First-principles data

Task: estimate the HSE06@PBE result for BBaGaH2O3 in P6_3/m (on the lattice of BaGaBO3F2).
Answer: calculated Eg (direct) 5.218 eV

Task: estimate the PET-MAD-S 1.6 (machine-learned potential) result for AlGaSb6Zr10 in P-31m.
Answer: cell volume per atom 21.3 Å³/atom

Task: estimate the DFT-LDA result for Cd2HgMgTe4 in Pm.
Answer: min. optical phonon freq. at Γ (imag. as negative) 22.03 cm⁻¹

Task: estimate the DFT (PBE) result for Li2NiO8W2 in P-1 (+2% biaxial strain in the (010) plane).
Answer: magnetic moment per atom 0.15 Bohr magnetons per atom

Task: estimate the rVV10 result for Ge2Te5Y2 in P-3m1.
Answer: mass per unit volume 5.508 g/cm^3, ⟨dNN⟩ 3.032 Å, cell length a 4.365 Å, unit-cell edge length c 17.56 Å and ⟨d⟩ from the Y site to its 3 NNs 2.995 Å

Task: estimate the r2SCAN+D3(BJ) result for O4Ru in P-43n (+2.4% biaxial strain in the (111) plane, other dimensions held).
Answer: ⟨dNN⟩ 1.689 Å, minimum first-shell coordination distance d_min of Ru 1.689 Å and distance from ruthenium to the furthest atom in its first coordination sphere 1.689 Å

Q: What does DFT (PBEsol) give for tetragonal perovskite O3SnSr?
A: The cell volume per atom is 13.8 Å³/atom.
Experiment gives O3SnSr (Pnma) a volume of 13.07 Å³/atom (diffraction).

Task: estimate the PET-OMat-S (machine-learned potential) result for CoMo in Pm-3m.
Answer: cell volume per atom 13.5 Å³/atom

Task: estimate the rigid-ion Morse (force field) result for tetragonal O2Zr (remark: doubtful: the result may have an error that comes from the set-up or the analysis; without LO-TO splitting).
Answer: highest optical phonon frequency at Γ 914 cm⁻¹
Measurements on it find a highest zone-centre phonon of 648 cm⁻¹ (tetragonal, powder, Raman spectroscopy).

Task: estimate the GW (G₀W₀@PBEsol) result for hexagonal La2O3 in P-3m1 (+2% uniaxial strain along [0001], other dimensions held).
Answer: calculated Eg (direct) 5.616 eV
Experiment gives La2O3 (C-form, Ia-3) an optical gap of 5.6 eV (film, onset of strong absorption, UV absorption edge).

Task: estimate the DFT (PBE) result for Hf5NbC3N3 in P3m1 (+1% biaxial strain in the (0001) plane).
Answer: cell length a 3.265 Å, unit-cell edge length c 15.71 Å, mass per unit volume 12.17 g/cm^3, ⟨dNN⟩ 2.285 Å, minimum first-shell coordination distance d_min of N 2.283 Å and distance from nitrogen to the furthest atom in its first coordination sphere 2.328 Å

Q: What does DFT (PBEsol) give for alpha-PbO2-type O2Ti (-0.8% uniaxial strain along [001])?
A: The min. optical phonon freq. at Γ (imag. as negative) is 148.8 cm⁻¹, the relative permittivity εr (electronic contribution, averaged over directions) is 7.479 and the orientationally averaged refractive index in the long-wavelength limit is 2.735.
Measurements on unstrained O2Ti (anatase, I41/amd) find a refractive index of 2.55 (powder). Measurements on unstrained O2Ti (rutile, P42/mnm) find an electronic permittivity of 7.37 (weighted mean over directions).

Q: What does DFT (PBE) give for a sheet of Pb2SSe (remark: doubtful)?
A: The E_vac − E_CBM is 2.97 eV.

Q: What does DFT-LDA give for Cr2O6PbSi in P4mm?
A: The mean density of states in a window of roughly ±0.2 eV centred on EF is 0.381 states/eV per atom, the spin polarisation near the Fermi level is 98.32 % and the largest local magnetic moment (spin contribution) is 2.111 μ_B.

Task: estimate the HSEsol result for Al2In3N6Sc in Cm.
Answer: calculated Eg 2.28 eV

Q: What does DFT (PBE) give for Li2Zn in R3m (remark: doubtful)?
A: The unit-cell edge length c is 21.18 Å.

Q: What does vdW-DF-cx give for GaLiMg6O8 in P4/mmm (-1% uniaxial strain along [110])?
A: The calculated Eg is 2.36 eV.

Task: estimate the DFT (PBE) result for Au5Na in P6/mmm.
Answer: calculated Eg 0.00 eV

Q: What does PET-MAD-S 1.6 (machine-learned potential) give for AgBr5Li4 in I4/mmm?
A: The bulk modulus is 33 GPa.

Task: estimate the MACE-MPA-0 (machine-learned potential) result for Ni2AuSn in Fm-3m.
Answer: Hill shear modulus 28.76 GPa, Hill Young's modulus EH 81.33 GPa, C11 167.3 GPa, C12 152.3 GPa, C44 64.24 GPa and polycrystalline Poisson's ratio ν (Hill average) 0.414

Task: estimate the DFT (PBE) result for cubic KNbO3 (-2.25% biaxial strain in the (110) plane, other dimensions held).
Answer: energy difference ΔE with respect to the unstrained lattice 19.88 meV/atom and direction-averaged in-plane stress σip (positive for tension) -10.76 GPa

Q: What does optB88-vdW give for MgS2Se2Zn3 in P3m1 (+2% uniaxial strain along [1-100])?
A: The hole conductivity effective mass (directional harmonic mean) is 0.442 mₑ.

Task: estimate the MACE-MPA-0+D3(BJ) (machine-learned potential) result for AlB3N4 in Pmm2 (at 1.5 GPa).
Answer: cell volume per atom 9.8 Å³/atom

Task: estimate the DFT (PBE) result for BaCClNTe in P2_1/m (+2.4% biaxial strain in the (100) plane).
Answer: cell length a 5.963 Å, unit-cell parameter b 4.768 Å, unit-cell edge length c 10.50 Å, mass per unit volume 3.688 g/cm^3, ⟨dNN⟩ 2.098 Å and minimum first-shell coordination distance d_min of C 1.184 Å

Task: estimate the DFT (PBEsol) result for NaCl-type SbSn.
Answer: cell volume per atom 28.7 Å³/atom
In the lab, SbSn (Fm-3m) shows a volume of 28.79 Å³/atom (diffraction).

Q: What does LAK give for O2Si in C222_1 (+1% uniaxial strain along [001])?
A: The cell volume per atom is 14.8 Å³/atom.
When unstrained O2Si (C2221) is measured, the volume is 15.08 Å³/atom (diffraction).

Q: What does B3LYP give for ordered W0.25Mo0.75O3 in Pm?
A: The calculated Eg is 2.97 eV.

Task: estimate the DFT (PBEsol) result for C5Ta4Zr in R-3m (at 15 GPa).
Answer: mean density of states in a window of roughly ±0.2 eV centred on EF 0.266 states/eV per atom

Q: What does LAK give for AgNi2Al in F-43m (at 12 GPa)?
A: The mean density of states in a window of roughly ±0.2 eV centred on EF is 0.549 states/eV per atom and the average vF is 5.905 10⁵ m/s.

Q: What does rSCAN give for NaSb in P4/mmm (remark: doubtful)?
A: The mean density of states in a window of roughly ±0.2 eV centred on EF is 0.310 states/eV per atom.

Q: What does PET-OMat-S+D3(BJ) (machine-learned potential) give for Ga4TeSe2S in P3m1?
A: The Hill shear modulus is 17.59 GPa, the Hill Young's modulus EH is 44.25 GPa, the C11 is 85.59 GPa, the C12 is 22.88 GPa, the C13 is 10.13 GPa and the C33 is 40.02 GPa.

Task: estimate the r2SCAN meta-GGA result for PtSi4Zr in Amm2.
Answer: mean density of states in a window of roughly ±0.2 eV centred on EF 0.431 states/eV per atom